Calculated properties

Task: estimate the HSE06 result for InN in F-43m.
Answer: calculated maximum gap around the Fermi energy 0.488 eV and calculated HOMO-LUMO gap 0.488 eV
Measurements on InN (F-43m) find a band gap of 0.61 eV (zincblende, direct).

Q: What does LDA give for Sb<sub>Ta</sub> (site 2 of 2) in Ta<sub>2</sub>W<sub>3</sub>S<sub>8</sub>Se<sub>2</sub> in P1 (1/4 substitution) (remark: doubtful: the average over energy may be far from the value at the Fermi level itself, and can even change the other way)?
A: The density of states N(E) averaged over approximately E<sub>F</sub> ± 0.4 eV is 0.265 states/eV per atom.

Task: estimate the MACE-MPA-0 (machine-learned potential) result for Ru<sub>3</sub>CoNi<sub>2</sub> in Cm.
Answer: Hill shear modulus 125.7 GPa, Young's modulus E in the Hill approximation 321.3 GPa, ν (Hill average) 0.278, longitudinal sound velocity v<sub>l</sub> (polycrystalline) 6.214 km s⁻¹, S-wave velocity of the polycrystalline material 3.445 km s⁻¹ and elastic Debye temperature θ<sub>D</sub> 491.9 K

Q: What does r2SCAN give for a neutral Ge vacancy in Ti6FeGe2 in P-62m (27-atom cell)?
A: The density of states N(E) averaged over approximately E<sub>F</sub> ± 0.4 eV is 1.057 states/eV per atom.

Q: What does PET-OMat-S (machine-learned potential) give for S<sub>Sb</sub> (next to 1 In and 5 Sn) in InSn<sub>2</sub>Sb<sub>3</sub> in I4/mmm (1/15 substitution)?
A: The substitution energy is -0.61 eV.

Q: What does r2SCAN give for neutral Cu<sub>Au</sub> in Pd<sub>5</sub>Au<sub>2</sub>Cu in I4/mmm (32-site supercell)?
A: The average outward displacement of the defect's nearest neighbors is -0.048 Å and the maximum host-atom displacement Δr<sub>max</sub> is 0.052 Å.

Task: estimate the r2SCAN result for Y substituting for V in zircon-type ScVO4 in I41/amd (1 in 6).
Answer: calculated maximum gap around the Fermi energy 2.563 eV and calculated HOMO-LUMO gap 2.563 eV
When undoped ScVO4 (I41/amd) is measured, the optical gap is 3.49 eV (77 K, lowest band of the luminescence excitation spectrum).

Q: What does r2SCAN give for CsInBr<sub>2</sub> in C2/c?
A: The m<sub>e</sub>* is 0.71 m_0.

Q: What does r2SCAN give for V7Mo2 in C2/m?
A: The volume is 13.8 Å³ per atom.

Task: estimate the PBEsol result for Hf<sub>Nb</sub> in NbVF<sub>6</sub> in Fm-3m (1/4 substitution) (remark: not the ground state).
Answer: substitution energy -3.74 eV

Q: What does mTASK give for Be<sub>2</sub>Zn<sub>3</sub>Se<sub>5</sub> in R3m?
A: The calculated maximum gap around the Fermi energy is 3.614 eV and the calculated HOMO-LUMO gap is 3.614 eV.

Task: estimate the HSEsol result for the (100) surface of Na<sub>2</sub>CdSiSe<sub>4</sub> in I-4 (10.0 Å thick film).
Answer: EA 3.23 eV